{"compound": "monoclinic CoMnO3(OH)", "space_group": "Pm, #6", "method": "r²SCAN+U", "largest atomic moment [μB]": 2.58, "magnetisation [T]": 0.00, "lead of parallel spins over the best other order [meV per magnetic atom]": -7}
{"compound": "tetragonal YCrO4 (yttrium chromate(V))", "space_group": "I4_1/a, #88", "method": "DFT (r2SCAN)", "remark": "the magnetic order is undecided", "largest atomic moment [μB]": 0.78, "magnetisation [T]": 0.17, "size of the spin polarisation at Fermi level [%]": 100, "lead of parallel spins over the best other order [meV per magnetic atom]": 1}
{"compound": "tetragonal Mn4FeAl3", "space_group": "I4/mmm, #139", "method": "DFT (r2SCAN)", "largest atomic moment [μB]": 2.98, "magnetisation [T]": 1.52, "size of the spin polarisation at Fermi level [%]": 49, "lead of parallel spins over the best other order [meV per magnetic atom]": 11}
{"compound": "monoclinic AgBi2FeS5", "space_group": "P2/m, #10", "method": "DFT (r2SCAN)", "largest atomic moment [μB]": 3.38, "magnetisation [T]": 0.00, "lead of parallel spins over the best other order [meV per magnetic atom]": -428.4}
{"compound": "BaFeO(BO3)", "space_group": "P-6", "method": "DFT (r2SCAN)", "largest atomic moment [μB]": 3.77, "magnetisation [T]": 0.00, "lead of parallel spins over the best other order [meV per magnetic atom]": -140.8}
{"compound": "CaFe4Sb12 skutterudite", "method": "DFT (r2SCAN)", "largest atomic moment [μB]": 1.45, "magnetisation [T]": 0.00, "size of the spin polarisation at Fermi level [%]": 0.0, "lead of parallel spins over the best other order [meV per magnetic atom]": -46}
{"compound": "orthorhombic K2CrSe2", "space_group": "Ibam, #72", "method": "r²SCAN+rVV10", "largest atomic moment [μB]": 3.30, "magnetisation [T]": 0.00, "lead of parallel spins over the best other order [meV per magnetic atom]": -53}
{"compound": "orthorhombic GdCoC2", "space_group": "Amm2, #38", "method": "DFT (r2SCAN)", "largest atomic moment [μB]": 6.97, "magnetisation [T]": 1.66, "size of the spin polarisation at Fermi level [%]": 32, "lead of parallel spins over the best other order [meV per magnetic atom]": 2}
{"compound": "hexagonal ZrAl3C3", "space_group": "P-6m2, #187", "method": "DFT (r2SCAN)", "largest atomic moment [μB]": 0.21, "magnetisation [T]": 0.09, "size of the spin polarisation at Fermi level [%]": 18, "lead of parallel spins over the best other order [meV per magnetic atom]": 0.0}
{"compound": "tetragonal NpFe2Si2", "space_group": "I4/mmm, #139", "method": "DFT (r2SCAN)", "largest atomic moment [μB]": 3.55, "magnetisation [T]": 0.00, "size of the spin polarisation at Fermi level [%]": 0.0, "lead of parallel spins over the best other order [meV per magnetic atom]": -18}
{"compound": "monoclinic Fe2Cr3O8", "space_group": "C2/m, #12", "method": "r²SCAN+U", "largest atomic moment [μB]": 3.72, "magnetisation [T]": 0.16, "lead of parallel spins over the best other order [meV per magnetic atom]": -99}
{"compound": "hexagonal VCrB4", "space_group": "P6/mmm, #191", "method": "DFT (r2SCAN)", "largest atomic moment [μB]": 2.26, "magnetisation [T]": 0.00, "size of the spin polarisation at Fermi level [%]": 0.0, "lead of parallel spins over the best other order [meV per magnetic atom]": -17}
{"compound": "monoclinic MnF3 (manganese(III) fluoride)", "space_group": "C2/m, #12", "method": "r²SCAN+U", "largest atomic moment [μB]": 3.27, "magnetisation [T]": 0.00, "lead of parallel spins over the best other order [meV per magnetic atom]": -7, "experiment": "MnF3 (monoclinic, C2/c): ordered moment = 4 μB (for Mn, neutron diffraction)"}
{"compound": "monoclinic Na3Fe4O8", "space_group": "C2/m, #12", "method": "DFT (r2SCAN)", "remark": "the magnetic order is undecided", "largest atomic moment [μB]": 3.90, "magnetisation [T]": 0.00, "lead of parallel spins over the best other order [meV per magnetic atom]": -60}
{"compound": "CsCl-type nickel beryllide", "method": "DFT (r2SCAN)", "remark": "the magnetic order is undecided", "largest atomic moment [μB]": 0.08, "magnetisation [T]": 0.05, "size of the spin polarisation at Fermi level [%]": 31, "lead of parallel spins over the best other order [meV per magnetic atom]": 0.6}
{"compound": "Li2Fe2(SO4)2F3", "space_group": "R3", "method": "r²SCAN+U", "remark": "the magnetic order is undecided", "largest atomic moment [μB]": 3.96, "magnetisation [T]": 0.06, "lead of parallel spins over the best other order [meV per magnetic atom]": -43}
{"compound": "monoclinic Li5Fe2N4", "space_group": "C2, #5", "method": "r²SCAN+rVV10", "largest atomic moment [μB]": 3.12, "magnetisation [T]": 0.11, "size of the spin polarisation at Fermi level [%]": 88, "lead of parallel spins over the best other order [meV per magnetic atom]": -550}
{"compound": "orthorhombic Li2EuNbO2N2", "space_group": "Fmm2, #42", "method": "DFT (r2SCAN)", "largest atomic moment [μB]": 6.07}
{"compound": "orthorhombic BaY2NiO5", "space_group": "Immm, #71", "method": "DFT (PBE)", "largest atomic moment [μB]": 1.38, "magnetisation [T]": 0.00, "lead of parallel spins over the best other order [meV per magnetic atom]": -143}
{"compound": "cubic Co3Sb2O6", "space_group": "I-43m, #217", "method": "r²SCAN+U", "largest atomic moment [μB]": 2.48, "magnetisation [T]": 0.00, "lead of parallel spins over the best other order [meV per magnetic atom]": -22}
{"compound": "Sr2CoMnO5", "space_group": "Ima2", "method": "r²SCAN+U", "largest atomic moment [μB]": 3.23, "magnetisation [T]": 0.00, "lead of parallel spins over the best other order [meV per magnetic atom]": -95}
{"compound": "tetragonal Sr2MnTiO6", "space_group": "P4/mmm, #123", "method": "r²SCAN+U", "largest atomic moment [μB]": 2.53, "magnetisation [T]": 0.00, "lead of parallel spins over the best other order [meV per magnetic atom]": -47}
{"compound": "cubic Co2Be", "space_group": "Fd-3m, #227", "method": "DFT (r2SCAN)", "remark": "the magnetic order is undecided", "largest atomic moment [μB]": 1.83, "magnetisation [T]": 1.19, "size of the spin polarisation at Fermi level [%]": 66}
{"compound": "rhombohedral AlMoO3", "space_group": "R32, #155", "method": "r²SCAN+U", "largest atomic moment [μB]": 1.71, "magnetisation [T]": 0.68}
{"compound": "Cs5GdO4", "space_group": "P42/n", "method": "DFT (PBE)", "largest atomic moment [μB]": 6.73, "magnetisation [T]": 0.22, "lead of parallel spins over the best other order [meV per magnetic atom]": 0.0}
{"compound": "infinite-layer SrFeO2", "space_group": "P4/mmm", "method": "DFT (PBE)", "largest atomic moment [μB]": 2.67, "magnetisation [T]": 0.67, "size of the spin polarisation at Fermi level [%]": 71, "lead of parallel spins over the best other order [meV per magnetic atom]": 74, "experiment": "ordered moment = 3.6 μB (for Fe, 10 K, neutron powder diffraction)"}
{"compound": "tetragonal Tl2MnSnTe4", "space_group": "I-42m, #121", "method": "DFT (PBE)", "largest atomic moment [μB]": 4.20, "magnetisation [T]": 0.00, "lead of parallel spins over the best other order [meV per magnetic atom]": -28}
{"compound": "orthorhombic Na7Mn2Cl8F3", "space_group": "Cmcm, #63", "method": "r²SCAN+U", "largest atomic moment [μB]": 4.22, "magnetisation [T]": 0.00, "lead of parallel spins over the best other order [meV per magnetic atom]": -16}
{"compound": "orthorhombic Na2VCl4", "space_group": "Cmmm, #65", "method": "r²SCAN+U", "remark": "the magnetic order is undecided", "largest atomic moment [μB]": 2.53, "magnetisation [T]": 0.21, "lead of parallel spins over the best other order [meV per magnetic atom]": 0.0}
{"compound": "tetragonal ScZr2Si2", "space_group": "P4/mbm, #127", "method": "DFT (r2SCAN)", "largest atomic moment [μB]": 0.18, "magnetisation [T]": 0.10, "size of the spin polarisation at Fermi level [%]": 13, "lead of parallel spins over the best other order [meV per magnetic atom]": 7}
{"compound": "hexagonal NbFeBe4", "space_group": "P-6m2, #187", "method": "DFT (r2SCAN)", "largest atomic moment [μB]": 1.35, "magnetisation [T]": 0.00, "size of the spin polarisation at Fermi level [%]": 0.0, "lead of parallel spins over the best other order [meV per magnetic atom]": -9}
{"compound": "full-Heusler Ru2MnSi", "method": "DFT (r2SCAN)", "largest atomic moment [μB]": 3.29, "magnetisation [T]": 0.00, "size of the spin polarisation at Fermi level [%]": 0.0, "lead of parallel spins over the best other order [meV per magnetic atom]": -79}